Simulation summary

monoclinic FePS3 (iron phosphorus trisulfide) in C2/m, #12, +2.4% biaxial strain in the (001) plane | optB88-vdW (remark: not the ground state) | maximum local spin moment 3.305 μB | E(ε) − E(0) 10.13 meV per atom | average in-plane stress (tensile positive) 3.345 GPa [experiment: unstrained FePS3 (monoclinic layered, C2/m): ordered moment = 4.52 μB (single crystal, for Fe, 2 K, single-crystal neutron diffraction)]
GeSiCSn in Cm | r²SCAN | minimum first-shell coordination distance d_min of C 1.804 angstrom | maximum first-shell C–neighbour separation r_max 1.861 angstrom
rhombohedral In3GaS6 in R3, #146 | MACE-MPA-0 (machine-learned potential) | C44 15.61 GPa | Poisson's ratio (Voigt–Reuss–Hill average) 0.373 | speed of sound (longitudinal, polycrystalline) 4.748 km s⁻¹ | v_t (polycrystal) 2.135 km s⁻¹ | Debye temperature derived from elastic moduli 257.2 K
HfNbS4, two-dimensional crystal, on the lattice of HfNbSe4 | PBEsol | DOS within ~0.2 eV of E_F 0.482 states/eV per atom
NbWO5 in I4mm | PBE | DOS within ~0.2 eV of E_F 0.278 states/eV per atom
WMoO6 in P4mm, +1% biaxial strain in the (001) plane | r²SCAN | volume per atom 14.2 A^3/atom
zinc-blende cadmium telluride | GW (G0W0 from PBE) | calculated band-gap energy 1.19 eV [experiment: band gap = 1.43 eV (zincblende, 298 K)]
ZrTiMo2Si4 in Pmm2, -1% uniaxial strain along [001] | PBE | DOS within ~0.2 eV of E_F 0.549 states/eV per atom | E(ε) − E(0) 0.745 meV per atom | uniaxial stress (tension positive) -1.308 GPa
In2Ga3AlP6 in Cm | SCAN | calculated band-gap energy 1.57 eV
ZnSnAs2 in R3m | PBE | DOS within ~0.2 eV of E_F 0.075 states/eV per atom | relative total energy (P3m1 phase taken as zero) -13.79 meV per atom
ScYGaN3 in C2/c | PBE | avg. NN distance at the Y site (6 neighbors) 2.359 angstrom
FeNiB2 in Amm2, +2.25% shear strain between [001] and [010] | WC | magnetization M 0.23 μB/atom
Ga4NP2Sb in P-4m2 | r²SCAN | crystal density 5.072 g/cm3 | mean nearest-neighbor separation 2.286 angstrom | a-axis length 3.830 angstrom | c lattice constant 10.63 angstrom | avg. NN distance at the Ga site (4 neighbors) 2.342 angstrom
orthorhombic In4B4As3Sb5 in Pmm2, #25, -0.75% uniaxial strain along [100] | r²SCAN | a-axis length 3.938 angstrom | lattice parameter b 3.994 angstrom | c lattice constant 24.17 angstrom | crystal density 5.837 g/cm3 | mean nearest-neighbor separation 2.390 angstrom | minimum first-shell coordination distance d_min of Sb 2.340 angstrom
wurtzite gallium antimonide | PBE | incompressibility 46 GPa [experiment: GaSb (F-43m): bulk modulus = 56 GPa (polycrystal, 298 K)]
orthorhombic Ga4AlP5 in Imm2, #44 | revPBE+D3(BJ) | orientationally averaged effective hole mass (harmonic average) 0.238 m_0
WTe2 (tungsten ditelluride), two-dimensional crystal, -0.75% biaxial strain in its plane | PBE | DOS within ~0.2 eV of E_F 0.157 states/eV per atom | E(ε) − E(0) 1.754 meV per atom | mean normal membrane stress (tension positive) -1.000 N/m
trigonal NiCu7In4 in P-3m1, #164 | AM05 | DOS within ~0.4 eV of E_F 0.263 states/eV per atom
GdNiGeSi2 in P2/m | PBE+U | volume per atom 17.2 A^3/atom
tetragonal Pb2HfTaO6 in P4/mmm, #123, +1% biaxial strain in the (001) plane | PBEsol | DOS within ~0.2 eV of E_F 0.330 states/eV per atom | E(ε) − E(0) 3.068 meV per atom | average in-plane stress (tensile positive) 3.861 GPa
trigonal Mo3ReS6Se2 in P3m1, #156, +3% shear strain between [1-100] and [11-20] | PBE+D3(BJ) | calculated band-gap energy 0.00 eV
trigonal SrCa3V2O9 in P-3m1, #164 | PBE+U | volume per atom 14.1 A^3/atom
hexagonal Pt2Si (diplatinum silicide) in P-62m, #189, -2.4% biaxial strain in the (0001) plane | MACE-MPA-0 (machine-learned potential) | volume per atom 14.8 A^3/atom [experiment: unstrained Pt2Si (I4/mmm): volume = 15.49 Å³/atom (diffraction)]
cubic In3GaP4 in P-43m, #215 | PBE+D3 | calculated band-gap energy 0.97 eV [experiment: In0.75Ga0.25P (P63mc): band gap = 1.6 eV (nanostructure, 10 K, photoluminescence assigned to band-to-band emission)]